SevenNet-l3i5 (machine-learned potential) gives ordered Ge₀.₂Sn₀.₈ [R-3m] a volume per atom of 33.3 A^3/atom.
GGA-PBE gives AlN₄Sc₂Y [P2] a volume per atom of 11.9 A^3/atom.
GGA-PBE predicts that ordered Sn₀.₅Ge₀.₅Se₂ [Cmmm] has a volume per atom of 26.8 A^3/atom.
r²SCAN gives Ge₃PtSe₃Te [P4/mmm] (-1% uniaxial strain along [110]) a volume per atom of 21.4 A^3/atom.
GGA-PBEsol gives Mo₅W [P2/m] (-1% uniaxial strain along [100]) a volume per atom of 15.4 A^3/atom.
GGA-PBEsol predicts that CuPd₂Sb [P-6m2] has a volume per atom of 17.8 A^3/atom.
PET-OMAD-S (machine-learned potential) predicts that GaAl7 [R-3m] has a volume per atom of 16.3 A^3/atom.
MACE-MPA-0 (machine-learned potential) predicts that IrRu [P4/mmm] (+1.5% biaxial strain in the (001) plane) has a volume per atom of 14.5 A^3/atom.
LDA predicts that C₂NNbW₂ [P3m1] (+3% biaxial strain in the (0001) plane) has a volume per atom of 10.8 A^3/atom.
rev-vdW-DF2 gives 1T-PtTe₂ a volume per atom of 25.0 A^3/atom. Experiment gives it a volume of 24.43 Å³/atom (diffraction).
RPBE gives AgTaO3 [R-3c] a volume per atom of 12.8 A^3/atom. As measured, AgTaO3 (R3c) has a volume of 12.10 Å³/atom (diffraction).
GGA-PBE predicts that Fe₂HoNi₂Si₂ [Pnnm] has a volume per atom of 13.5 A^3/atom.
GGA-PBEsol gives MoN₈Ti₇ [P2/m] a volume per atom of 9.4 A^3/atom.
GGA-PBEsol predicts that LaRu₃Si₂ [P6/mmm] has a volume per atom of 16.4 A^3/atom. When LaRu3Si2 (P63/m) is measured, the volume is 16.55 Å³/atom (diffraction).
GGA-PBEsol predicts that ordered PdIn₀.₅Al₁.₅ [Fmm2] has a volume per atom of 16.9 A^3/atom.
PBE+D3(BJ) predicts that BiSb₃Te₆ [R3m] (-3% biaxial strain in the (0001) plane) has a volume per atom of 31.0 A^3/atom.
GGA-PBE predicts that Zr3GeO8 [Immm] (+1% uniaxial strain along [010]) has a volume per atom of 12.4 A^3/atom. In the lab, unstrained Zr3GeO8 (I-42m) shows a volume of 10.91 Å³/atom (diffraction).
rigid-ion Morse (force field) gives tetragonal BaO₃Ti (-1.2% uniaxial strain along [110]) a volume per atom of 12.8 A^3/atom. Experiment gives unstrained BaO3Ti (P4mm) a volume of 12.85 Å³/atom (diffraction).
CHGNet 0.3.0 (machine-learned potential) gives Ge₂NiRu [Pmn2₁] (at 5 GPa) a volume per atom of 14.0 A^3/atom.
PET-MAD-S 1.6 (machine-learned potential) gives Cd₄Mg₂S₃Se₃ [P3m1] (at 4 GPa) a volume per atom of 24.5 A^3/atom.
GGA-PBEsol predicts that B₈N₇P [Pm] (+0.8% uniaxial strain along [010]) has a volume per atom of 6.6 A^3/atom.
r²SCAN gives CTa [P6₃mc] a volume per atom of 13.9 A^3/atom. Measurements on CTa (Fm-3m) find a volume of 11.04 Å³/atom (diffraction).
SevenNet-l3i5+D3(BJ) (machine-learned potential) predicts that zinc blende AlP (+2.4% biaxial strain in the (110) plane) has a volume per atom of 20.8 A^3/atom.
GFN1-xTB (tight binding) gives Co₂NiRuSi₈ [Cmmm] (+2% biaxial strain in the (001) plane) (remark: doubtful: it relaxed to a cell whose proportions differ from the given one's by over 8%) a volume per atom of 15.0 A^3/atom.
GGA-PBEsol gives AgCuGa₂Se₄ [I-4] (-1% biaxial strain in the (001) plane) a volume per atom of 22.9 A^3/atom.
r²SCAN gives BiLi₂NbO₆ [P4/m] (at 16 GPa) a volume per atom of 11.0 A^3/atom.
GGA-PBE predicts that CoRuSiZn [F-43m] (at 6 GPa) has a volume per atom of 12.3 A^3/atom.
MACE-MPA-0 (machine-learned potential) gives CoRh [R-3m] (remark: not the ground state) a volume per atom of 13.0 A^3/atom.
GGA-PBEsol predicts that CsMgCl3 [R-3m] has a volume per atom of 26.8 A^3/atom.
GGA-PBEsol predicts that Ga2Al2SbAs3 [R3m] has a volume per atom of 24.3 A^3/atom.
GGA-PBE gives KYS2 [R-3m] (at 2 GPa) a volume per atom of 25.0 A^3/atom. Experiment gives KYS2 (R-3m) at ambient pressure a volume of 25.54 Å³/atom (293 K, diffraction).
GGA-PBE predicts that ordered In₀.₂₅Ga₀.₂₅Al₀.₅Sb [Pmm2] (at 3 GPa) has a volume per atom of 30.0 A^3/atom.